DFT results

formula	symmetry	system	measured	functional	remark	result
ScAl₃N₄	Cm, no. 8	N self-interstitial	-	r2SCAN	-	binding energy of one added N atom -3.11 eV; volume that one added N atom takes up 11.5 Å³; change of the cell's net moment with one N atom added 1 μB
Li₃Cu₂O₄(101)	C2/m, no. 12	-	-	r2SCAN	-	surface energy 0.53 J/m²
wolframite-type indium vanadate	-	-	-	G0W0 with spin-orbit coupling	-	computed band gap 2.96 eV
rock-salt scandium mononitride(100)	-	-	-	the study of adsorption in HSE06 (starting from r²SCAN's structures)	-	adsorption energy of O by HSE06 1.296 eV
BaLu2Te4	Pnma	-	-	r²SCAN+rVV10	-	density 6.93 g/cm³; energy above competing phases -43 meV/atom; cohesive energy 4.79 eV/atom
calcium scandate (CaSc₂O₄)	Pnma, no. 62	-	-	r2SCAN	-	formation energy -3.69 eV per atom
Ba2Ni3	P-3m1	-	-	rev-vdW-DF2	-	volume 27.1 Å³ per atom
FeCo₆Al₅	P3̄m1, no. 164	-	-	r2SCAN	the magnetic order is undecided	net magnetic moment 0.00 μB per atom
Zn₂SnS₄(101)	I4̄2m, no. 121	-	-	r²SCAN+rVV10	-	semilocal electron affinity 4.49 eV; semilocal ionisation energy 6.62 eV
orthorhombic antiperovskite Ca₃GeO	Pnma, no. 62	O-site Cl	-	the study of a defect (r²SCAN, against HSE06's band edges)	-	defect's formation energy in mid-gap, under the growth that favours it 2.03 eV; defect's formation energy in mid-gap on its cheapest site, under the growth that favours it 2.03 eV
VCoGe(101)	Pnma, no. 62	-	-	r2SCAN	-	work function 4.21 eV
In₃Se₄	R3̄m, no. 166	-	-	r²SCAN+rVV10	-	formation energy -0.65 eV per atom
La₂Pt₃GaSi₄(103)	P4̄m2, no. 115	-	-	r2SCAN	-	surface energy 1.36 J/m²
Mg2PdAg	P4/mmm	-	-	r2SCAN	-	formation energy -0.47 eV per atom
LiMg6ScO8	Fm-3m	(100) surface	-	r2SCAN	-	surface energy 1.05 J/m²
BaNdCo₂O₅	Pmmm, no. 47	-	volume = 13.04 Å³/atom (diffraction)	r2SCAN	-	volume 13.1 Å³ per atom
Ti₅V	Amm2, no. 38	nonmagnetic calculation	-	r2SCAN	-	computed band gap 0.00 eV
La₂O	P4/mmm, no. 123	-	-	r²SCAN+rVV10	-	density 7.16 g/cm³; energy above competing phases 30 meV/atom; cohesive energy 5.83 eV/atom; states at Fermi level 0.97 per eV per atom
In₄GeSe₄(111)	Pa3̄, no. 205	-	-	r²SCAN+rVV10	-	work function 5.42 eV
ZnGeO3	Pnma	neutral O vacancy, O-rich	-	HSE06	-	formation energy 4.46 eV
Y₁₂Co₆Si	Im3̄, no. 204	-	-	r2SCAN	-	bulk modulus 57 GPa
Nb₂B₃	Cmcm, no. 63	-	-	r2SCAN	-	density 7.19 g/cm³; energy above competing phases -7 meV/atom; cohesive energy 7.11 eV/atom; states at Fermi level 0.27 per eV per atom
Bi2TeSe2	R3m	-	Bi2TeSe2 (skippenite, R-3m): density = 7.94 g/cm³ (calculated from X-ray cell)	optB86b-vdW	-	density 7.59 g/cm³; energy above competing phases -1 meV/atom
Ca₃Mo₂O₇	Cmc2₁, no. 36	-	-	r2SCAN	without LO-TO splitting	highest zone-center phonon frequency 690 cm⁻¹
Sr₂₄Hf₃TcO₃₂	Pm3̄m, no. 221	-	-	HSEsol	-	density 5.38 g/cm³; energy above competing phases 26 meV/atom
TiTaN	P2/m, no. 10	-	-	r2SCAN	-	volume 12.7 Å³ per atom
TiSnO₄	Pmn2₁, no. 31	-	-	r2SCAN	-	volume 11.2 Å³ per atom
Y₈MnSc₇O₂₄(201)	P1̄, no. 2	-	-	r2SCAN	-	ionization potential 5.02 eV
Cu2PSe3	Imm2	-	-	r2SCAN	-	net magnetic moment 0.00 μB per atom
corundum-type Mg₄Ta₂O₉	P3̄c1, no. 165	-	-	r2SCAN	-	static permittivity that screens a point charge 11.8
Pd₅B₂(111)	C2/c, no. 15	-	-	RPBE	-	surface energy 1.26 J/m²
Na3Zn2SbO6	C2/m	-	-	the study of doping limits (r²SCAN, against HSE06's band edges)	-	n-type doping limit below the conduction-band bottom 0.61 eV; p-type doping limit above the valence-band top 0.58 eV